DFT results

PBEsol+D3(BJ) gives antifluorite lithium telluride [#225] (at p = 4.5 GPa) a V/N of 18.8 Å³/atom. Experiment gives Li2Te (Fm-3m) at ambient pressure a volume of 22.93 Å³/atom (diffraction).
DFT-r2SCAN gives rhombohedral TiSiC2 [#160] an effective mass of electrons of 0.72 mₑ.
PBE0@PBE predicts that fluorite cadmium fluoride [#225] has a theoretical bandgap of 5.90 eV. Experimentally, it has a band gap of 8.0 eV (cubic fluorite).
DFT-PBEsol gives calcite-type scandium borate an effective mass of electrons of 1.42 mₑ.
DFT-PBE predicts that rock-salt NaCl [Fm-3m] (at 4 GPa) has a V/N of 20.3 Å³/atom. Experimentally, NaCl (Fm-3m) at ambient pressure has a volume of 22.42 Å³/atom (295 K, diffraction).
DFT (LDA) predicts that hexagonal Ni3O [#182] (remark: doubtful: it includes the strain energy of another functional's geometry) has an E_f of -0.21 eV atom⁻¹.
DFT-PBEsol gives tetragonal NaAlSi [#129] (-1% isotropic strain within the (001) plane) a strain perpendicular to the (001) plane of 0.575 %.
BLYP predicts that rhombohedral magnesium cyanamide [#166] (-1.2% isotropic strain within the (0001) plane) has a V/N of 11.2 Å³/atom.
PBEsol+D3 predicts that tetragonal InAl2P2As [#119] (+1.5% isotropic strain within the (001) plane) has an energy difference ΔE with respect to the unstrained lattice of 3.254 meV/atom and a direction-averaged in-plane stress σ_ip (positive for tension) of 1.493 GPa.
DFT-PBE predicts that rhombohedral GaBAsSb [#160] (+2.4% isotropic strain within the (0001) plane) has an energy difference ΔE with respect to the unstrained lattice of 12.62 meV/atom and a direction-averaged in-plane stress σ_ip (positive for tension) of 3.919 GPa.
DFT-PBEsol gives tetragonal WIr2Ag [#123] a bulk resistivity at room temperature of 15.3 μΩ-cm.
PBEsol on HSE06 bands+SOC gives rutile germania [#136] (+1% isotropic strain within the (001) plane) a 300 K electron mobility averaged over x, y and z of 366.4 cm²/Vs, an average electron mobility μ_e parallel to the strain plane at 300 K of 324.4 cm²/Vs and a μ_n (300 K, normal to strain plane) of 450.5 cm²/Vs.
PET-OMAD-S (machine-learned potential) predicts that hexagonal ZrOs2 [#194] has a V/N of 16.5 Å³/atom. As measured, it has a volume of 16.57 Å³/atom (diffraction).
DFT-PBEsol gives calcite-type aluminum orthoborate [#167] a second-order elastic constant C33 of 329.0 GPa, a second-order elastic constant C44 of 113.7 GPa, a ν (Hill average) of 0.230, a longitudinal wave speed c_L in a polycrystal of 10.66 km s⁻¹, a speed of sound (shear waves, polycrystal) of 6.318 km s⁻¹ and a Θ_D (elastic) of 1044 K.
PBE+D3(BJ) gives rock-salt calcium telluride (+1% isotropic strain within the (001) plane) a V/N of 31.7 Å³/atom. As measured, unstrained CaTe (Fm-3m) has a volume of 31.93 Å³/atom (diffraction).
PBE0@PBE predicts that orthorhombic Li2PdO2 [#71] (under uniaxial strain of -2.25% in the [010] direction, other dimensions fixed) has a theoretical smallest valence-to-conduction band gap at the same k-point of 4.400 eV.